{"compound": "Pd2B", "space_group": "Pnnm", "method": "r2SCAN meta-GGA", "formation energy per atom [eV per atom]": -0.28}
{"compound": "Cs4I3F", "space_group": "Pm-3m, no. 221", "method": "DFT-LDA", "formation energy per atom [eV per atom]": -2.10}
{"compound": "AgHg2InTe2Se2", "space_group": "Fmm2", "method": "DFT (PBEsol)", "formation energy per atom [eV per atom]": -0.23}
{"compound": "YIn3GaN5", "space_group": "R3m, no. 160", "method": "PET-OMat-S (machine-learned potential)", "formation energy per atom [eV per atom]": -0.32}
{"compound": "Ga4AsBi3", "space_group": "P-43m", "method": "HSE06 hybrid DFT", "formation energy per atom [eV per atom]": -0.11}
{"compound": "Ga6PAs5", "space_group": "C222, no. 21", "method": "DFT-LDA", "formation energy per atom [eV per atom]": -0.34}
{"compound": "PtRhCu2", "space_group": "Cmmm, no. 65", "method": "optB88-vdW", "formation energy per atom [eV per atom]": 0.02}
{"compound": "ordered YTa0.5Nb0.5O4", "space_group": "P2, no. 3", "method": "SevenNet-0+D3(BJ) (machine-learned potential)", "formation energy per atom [eV per atom]": -3.26}
{"compound": "As4Se3 (tetraarsenic triselenide)", "space_group": "R-3m, no. 166", "method": "r2SCAN+rVV10", "remark": "doubtful: it includes the strain energy of another functional's geometry", "formation energy per atom [eV per atom]": -0.06}
{"compound": "BaSe2Te", "space_group": "Cc, no. 9", "method": "HSE06 hybrid DFT", "remark": "doubtful: it relaxed to a cell whose proportions differ from the given one's by over 8%", "formation energy per atom [eV per atom]": -1.09}
{"compound": "Cd2Be2STe3", "space_group": "P3m1", "method": "AM05", "remark": "doubtful: it includes the strain energy of another functional's geometry", "formation energy per atom [eV per atom]": -0.25}
{"compound": "MgLaSn2", "space_group": "P4/mmm, no. 123", "method": "optPBE-vdW", "formation energy per atom [eV per atom]": -0.55}
{"compound": "Zr4ZnSn", "space_group": "I422", "method": "SCAN", "remark": "doubtful: it includes the strain energy of another functional's geometry", "formation energy per atom [eV per atom]": -0.40}
{"compound": "TiGeO4", "space_group": "Cmmm", "method": "HSE06 hybrid DFT", "remark": "doubtful: it includes the strain energy of another functional's geometry", "formation energy per atom [eV per atom]": -2.48}
{"compound": "SiSSe", "space_group": "I212121, no. 24", "method": "r2SCAN meta-GGA", "formation energy per atom [eV per atom]": -0.62}
{"compound": "Mg2Si (dimagnesium silicide)", "space_group": "P-62m, no. 189", "method": "DFT (PBEsol)", "formation energy per atom [eV per atom]": -0.12, "expt.": "Mg2Si (Fm-3m): formation enthalpy -67 kJ/mol, or -0.23 eV/atom"}
{"compound": "NiCu2In", "space_group": "P4/mmm, no. 123", "method": "r2SCAN+rVV10", "formation energy per atom [eV per atom]": -0.03}
{"compound": "K2CaGeO4", "space_group": "I-4, no. 82", "method": "r2SCAN+D3(BJ)", "formation energy per atom [eV per atom]": -2.27}
{"compound": "PdAl2F6", "space_group": "Fm-3m, no. 225", "method": "DFT-LDA", "formation energy per atom [eV per atom]": -1.41}
{"compound": "Nb5Ru", "space_group": "P4/mmm", "method": "PET-MAD-S 1.6 (machine-learned potential)", "formation energy per atom [eV per atom]": -0.11}
{"compound": "YCuPdIn", "space_group": "F-43m, no. 216", "method": "HSE06 hybrid DFT", "formation energy per atom [eV per atom]": -0.69}
{"compound": "ordered MgZnSn0.5Ge0.5O4", "space_group": "C2/m, no. 12", "method": "MACE-MPA-0+D3(BJ) (machine-learned potential)", "formation energy per atom [eV per atom]": -2.14}
{"compound": "TiIrRhGa", "space_group": "I-4m2, no. 119", "method": "HSE06 hybrid DFT", "formation energy per atom [eV per atom]": -1.08}
{"compound": "HfRh2Ni", "space_group": "P4/mmm, no. 123", "method": "GAM", "formation energy per atom [eV per atom]": -0.59}